Computed values

formula	space group	case	functional	remark	result	expt.
inverse Heusler CoFe2Ge	-	Mn_Co defect, site fraction 1/8	SevenNet-0 (machine-learned potential)	-	substitution energy 0.0 eV	-
Sn2InPd2RhY3(110) surface	Amm2	thickness t = 5.3 Å	HSE	-	computed bandgap energy 0.0 eV	-
Bi2Pd4Sr	I4/mcm	-	HSE	-	D(E) averaged from about 0.4 eV below to about 0.4 eV above EF 0.421 states/eV per atom	-
InPdPtZr	F-43m	Sn_In defect, site fraction 1/8	r2SCAN+SOC	-	D(E) averaged from about 0.4 eV below to about 0.4 eV above EF 0.530 states/eV per atom	-
Cu2AgMg	I4/mmm	-	GGA-PBEsol	-	Debye temperature derived from elastic moduli 322.6 K	-
SnGeSe3	P2_1/c	2D form, 2 ML	rVV10	-	cleavage energy Ecl 0.5 J/m2	-
C	P6/mmm	neutral H interstitial, 72-atom cell	rev-vdW-DF2	-	net magnetic moment of the simulation cell (spin only) 0.999 Bohr magnetons; maximum site-projected spin moment 0.350 Bohr magnetons	-
BaScAgSe3	P21/m	-	HSE	-	ρ 5.605 g/cm^3; mean NN distance 2.758 Å; a-axis lattice constant 8.345 Å; b lattice parameter 4.149 Å; c-axis lattice parameter 9.445 Å; β (conventional cell) 107.3 degrees	-
Ag2Cu3In	Cm	-	SevenNet-l3i5 (machine-learned potential)	-	V/N 16 Å^3/atom	-
Ga2Se3	C2/m	-	rVV10	-	electron band mass 0.11 m0	-
orthorhombic CuSrO2	-	Mo_Cu defect, site fraction 1/8	GGA-PBEsol	doubtful	net magnetic moment of the simulation cell (spin only) 0.050 Bohr magnetons	-
MgCu9In2	C2/m	neutral Cu vacancy (site 1 of 3), 36-atom cell, from the pure elements	PET-OMAD-S (machine-learned potential)	-	formation enthalpy 0.5 eV	-
wurtzite MnTe	P63mc	(11-20) surface, 4.4 Å film	r²SCAN	not the ground state	computed bandgap energy 1.3 eV	MnTe (P63mc): band gap = 2.5 eV (film, 100 nm, Tauc plot from transmittance and reflectance)
InBN2(110) surface	I-42d	thickness t = 7.9 Å	DFT-LDA	doubtful: it includes the strain energy of another functional's geometry	surface energy σ 1.6 J/m2	-
Ca2CoWO6	P21/c	neutral O vacancy (site 1 of 3), 40-atom cell, from the pure elements	r²SCAN	-	formation enthalpy 5.5 eV	-
HgEu(110) surface	Pm-3m	thickness t = 13.4 Å	HISS	-	workfunction 2.9 eV	-
PbClBr(110) surface	Pnma	thickness t = 7.8 Å	r²SCAN	-	E_vac − E_CBM 3.3 eV	-
Ni4Co4Mn(100) surface	I4/mmm	thickness t = 3.7 Å	GGA-PBEsol	doubtful	net magnetic moment μ 1.4 μB/atom	-
Zr3SiN	Cmcm	Ge substituting for Si, 1 in 6	r2SCAN+SOC	-	D(E) averaged from about 0.4 eV below to about 0.4 eV above EF 0.445 states/eV per atom	-
Li2NiIn	F-43m	-	r2SCAN+rVV10	doubtful: it includes the strain energy of another functional's geometry	formation energy from the elements -0.2 eV per atom	-
Pb5S3SeTe	Imm2	-	MACE-MPA-0 (machine-learned potential)	-	formation energy from the elements -0.5 eV per atom	-
AlCu4Sc	F-43m	Ge_Al defect, site fraction 1/4	DFT-LDA	-	D(E) averaged from about 0.4 eV below to about 0.4 eV above EF 0.281 states/eV per atom	-
InSb	P3m1	Mo substituting for In, 1 in 18	r²SCAN	-	a-axis lattice constant 4.626 Å; c-axis lattice parameter 7.585 Å; ⟨d⟩ from the doped site to its 4 NNs 2.711 Å; lattice volume change on a per-atom basis -0.246 %	-
In8Te3Se4S	P3m1	neutral Vac_Se defect (site 4 of 4), 48 atoms per supercell	HSE06+D3(BJ)	-	computed max. energy gap near EF 0.732 eV; computed occupied-unoccupied gap 0.732 eV	-